Formula; Space group; Case; measured; Theory; Remark; Cell volume per atom [Å³/atom]
tetragonal AgTe2Y; I-42d; -; -; PET-OMat-S (machine-learned potential); -; 37.6
rutile O2V; P4_2/mnm; -; volume 9.77 Å³/atom (diffraction); PET-OMat-S (machine-learned potential); doubtful: it relaxed to a cell whose proportions differ from the given one's by over 8%; 10.3
hexagonal Au3Mg; P6_3/mmc; -; Au3Mg (Cmcm): volume 16.92 Å³/atom (diffraction); MACE-MPA-0 (machine-learned potential); -; 17.9
orthorhombic Fe2Ni4PdPt; Pmm2; SL with (m, n) = (1, 1); -; PBEsol; -; 11.9